Q: What does PBE give for the (11$\bar{2}$0) surface of TaNbN$_2$ in P$\bar{6}$m2, #187 (slab thickness = 5.8 Å)?
A: The electronic density of states near the Fermi level (within about 0.2 eV) is 0.522 states/eV per atom.

Task: estimate the PBEsol result for the neutral O$_{i}$ defect in Mg$_2$ZnSTe$_2$ in P3m1, #156 (supercell size: 24 atoms) (remark: doubtful: a reported test of magnetic order or of stability may not show what is said of it).
Answer: computed widest DOS gap near the Fermi level E$_F$ 1.325 eV and computed occupied-unoccupied gap 1.325 eV

Q: What does PBEsol give for the (110) surface of niobium iron antimonide half-Heusler (slab thickness = 10.4 Å)?
A: The computed band-gap energy is 0.00 eV.
Experiment gives bulk NbFeSb (F-43m) a band gap of 0.51 eV (at an unstated temperature, from high-temperature transport measurements).

Q: What does LDA give for the (001) surface of LaNbO$_4$ (lanthanum niobate) in I4$_1$/a, #88 (slab thickness = 11.7 Å)?
A: The valence band maximum below the vacuum level is 7.22 eV.

Task: estimate the rVV10 result for the (100) surface of cubic GeTe in Fm-3m (18.0 Å film) (remark: doubtful: the cells may differ in a second way, such as a distortion that only some of them made, so their differences needn't come from the stated change).
Answer: EA 3.89 eV
Experiment gives GeTe (R3m) an electron affinity of 4.2 eV (2e+20 carriers per cm³, from Al-Al2O3-GeTe junction, tunnelling).

Task: estimate the PBE result for the neutral Sn$_{i}$ defect in HgSnNP in P3m1, #156 (36-atom cell, chemical potentials of the pure elements) (remark: doubtful).
Answer: formation energy E$_f$ 0.07 eV

Task: estimate the PBE result for the (010) surface of Ga$_3$Al$_2$As$_4$Sb in Imm2, #44 (slab thickness = 6.2 Å).
Answer: specific surface energy 0.61 J/m^2

Task: estimate the PBEsol result for Y substituting for Ti (site 3 of 3) in Be4HfTi3Si4 in P2/m (1 in 6).
Answer: electronic density of states near the Fermi level (within about 0.4 eV) 0.282 states/eV per atom

Task: estimate the HSE06@PBE result for BaSr$_2$Cl$_6$ in P$\bar{6}$, #174.
Answer: computed band-gap energy 5.88 eV

Q: What does r2SCAN give for the (010) surface of PdNiSi$_2$ in Pmmn, #59 (slab thickness = 9.9 Å)?
A: The computed band-gap energy is 0.00 eV.

Q: What does HSE03 give for a neutral Hf vacancy in zinc-blende HfC in F-43m (32-atom cell) (remark: doubtful: the moment doesn't fit the electron count, so bands are partly filled on this k-mesh)?
A: The computed widest DOS gap near the Fermi level E$_F$ is 0.314 eV, the computed occupied-unoccupied gap is 0.000 eV, the net spin magnetic moment per cell is 2.5 Bohr magnetons and the largest local magnetic moment (spin contribution) is 0.222 Bohr magnetons.

Q: What does MACE-MPA-0 (machine-learned potential) give for a neutral P-on-Al antisite in InAlPSb in P3m1 (36-atom cell, from the pure elements)?
A: The formation energy E$_f$ is 1.58 eV.